First-principles data

* HfSSe [No. 10], 2D form, 2L: HSE06@PBE calculated lowest direct band-gap energy E$_{dir}$ 1.587 eV
* LiBeAs(1 0 0) surface [No. 129], 3.7 Å thick film: DFT-PBEsol calculated lowest direct band-gap energy E$_{dir}$ 1.415 eV
* 9R-ZnS [R3m], (11-20) surface, 7.5 Å film: HSE06+D3(BJ) calculated lowest direct band-gap energy E$_{dir}$ 4.011 eV; vs experiment: bulk ZnS (zinc-blende, F-43m): band gap = 3.67 eV (298 K, direct, optical absorption)
* Sc3In2GaN6 [C2/m]: DFT-PBE calculated lowest direct band-gap energy E$_{dir}$ 0.418 eV
* SnSSe [No. 12]: PBE+D3(BJ) calculated lowest direct band-gap energy E$_{dir}$ 1.056 eV
* 2H-gallium arsenide(10$\bar{1}$0) surface, 7.0 Å thick film: PBE0@PBE calculated lowest direct band-gap energy E$_{dir}$ 2.465 eV; vs experiment: bulk GaAs (F-43m): band gap = 1.42 eV (298 K, direct)
* β-silicon nitride [No. 176]: DFT-HSE06 calculated lowest direct band-gap energy E$_{dir}$ 5.936 eV; vs experiment: Si3N4 (c (cubic), Fd-3m): band gap = 4.8 eV
* vacancy-ordered double perovskite Cs2SnCl6 [Fm-3m]: PBE+D3 calculated lowest direct band-gap energy E$_{dir}$ 2.365 eV; vs experiment: optical gap = 4.53 eV (powder, diffuse reflectance)
* rubidium fluoride (RbF) [No. 225], (0 0 1) surface plane, 8.2 Å thick film: DFT-PBE calculated lowest direct band-gap energy E$_{dir}$ 4.886 eV; vs experiment: bulk RbF (Fm-3m): band gap = 10.3 eV
* AlBN$_2$(11$\bar{2}$0) surface [No. 160], 7.2 Å thick film: HSE03 calculated lowest direct band-gap energy E$_{dir}$ 2.875 eV
* demicheleite-(I) (bismuth sulfoiodide), (0 1 0) surface plane, 6.2 Å thick film: DFT-PBE calculated lowest direct band-gap energy E$_{dir}$ 1.464 eV; vs experiment: bulk BiSI (Pnma): smallest direct gap = 1.63 eV (room-temperature photoluminescence peak)
* SnGeN2 [Ima2], (010) surface, 7.8 Å film: DFT-HSE06 calculated lowest direct band-gap energy E$_{dir}$ 2.555 eV
* ordered Cd$_{0.5}$Hg$_{0.5}$Te(11$\bar{2}$0) surface [No. 156], 11.5 Å thick film: DFT-HSE06 calculated lowest direct band-gap energy E$_{dir}$ 1.580 eV
* lithium metasilicate (Li$_2$SiO$_3$) [No. 36], (1 1 0) surface plane, 9.3 Å thick film: DFT-PBEsol calculated lowest direct band-gap energy E$_{dir}$ 4.388 eV
* InAl2PAs2 [Imm2], (100) surface, 8.2 Å film: DFT-HSE06 calculated lowest direct band-gap energy E$_{dir}$ 2.342 eV
* tin dioxide (SnO$_2$) [No. 152]: GLLB-SC calculated lowest direct band-gap energy E$_{dir}$ 4.203 eV; vs experiment: SnO2 (P42/mnm): band gap = 3.5 eV (n-type electrode)
* rock-salt lead selenide(1 1 0) surface, 13.2 Å thick film: WC calculated lowest direct band-gap energy E$_{dir}$ 0.915 eV; vs experiment: bulk PbSe (rocksalt, Fm-3m): smallest direct gap = 0.29 eV (300 K)
* ordered Mg$_{0.6}$Zn$_{0.4}$O [No. 71]: PBE0@PBE calculated lowest direct band-gap energy E$_{dir}$ 5.269 eV
* zinc-blende gallium antimonide(1 1 0) surface [No. 216], 8.6 Å thick film: DFT (LDA) calculated lowest direct band-gap energy E$_{dir}$ 0.989 eV; vs experiment: bulk GaSb (ZnS type, F-43m): band gap = 0.7 eV (298 K)
* Ga$_2$Al$_2$GeO$_8$ [No. 12]: DFT-PBEsol calculated lowest direct band-gap energy E$_{dir}$ 3.024 eV
* mohite (dicopper tin trisulfide), (0 1 0) surface plane, 17.2 Å thick film: DFT-PBEsol (remark: doubtful: the gap is so narrow that the bands may be crossed or inverted) calculated lowest direct band-gap energy E$_{dir}$ 0.045 eV
* AgLiCl$_2$ [No. 166]: LDA (VWN) calculated lowest direct band-gap energy E$_{dir}$ 2.675 eV
* zinc-blende GaN [F-43m], (110) surface, 11.3 Å film: DFT-PBE calculated lowest direct band-gap energy E$_{dir}$ 1.440 eV; vs experiment: bulk GaN (F-43m): band gap = 3.28 eV
* SbTe(10$\bar{1}$0) surface [No. 164], 5.0 Å thick film: DFT-PBEsol calculated lowest direct band-gap energy E$_{dir}$ 0.513 eV
* GeSi$_2$(1 1 0) surface [No. 12], 11.1 Å slab, dangling bonds saturated with H: PBE0@PBE calculated lowest direct band-gap energy E$_{dir}$ 2.813 eV
* ordered In$_{0.5}$Al$_{0.5}$Sb(11$\bar{2}$0) surface [No. 160], 11.2 Å thick film: MS2 calculated lowest direct band-gap energy E$_{dir}$ 0.971 eV
* Bi2O2Se [I4/mmm]: HSE06@PBE calculated lowest direct band-gap energy E$_{dir}$ 2.148 eV
* ordered BiSbSe$_{1.5}$Te$_{1.5}$ [No. 6], 2D form, 2L: DFT (LDA) calculated lowest direct band-gap energy E$_{dir}$ 0.401 eV
* ordered Zr$_{0.5}$Ti$_{0.5}$O$_2$(0 0 1) surface [No. 13], 12.7 Å thick film: DFT-HSE06 calculated lowest direct band-gap energy E$_{dir}$ 3.841 eV; vs experiment: bulk Zr0.5Ti0.5O2 (alloy, Pbcn): band gap = 3.65 eV (diffuse reflectance at room temperature)
* ordered YGa$_{0.5}$Al$_{0.5}$N$_2$(0 1 0) surface [No. 8], 8.7 Å thick film: HSE06@PBE calculated lowest direct band-gap energy E$_{dir}$ 2.494 eV
* wurtzite zinc oxide: HSE06@PBE calculated lowest direct band-gap energy E$_{dir}$ 2.465 eV; vs experiment: band gap = 3.2 eV (wurtzite)
* BiSb$_3$Se$_2$Te$_4$(0 1 0) surface [No. 8], 6.3 Å thick film: DFT-PBE calculated lowest direct band-gap energy E$_{dir}$ 0.199 eV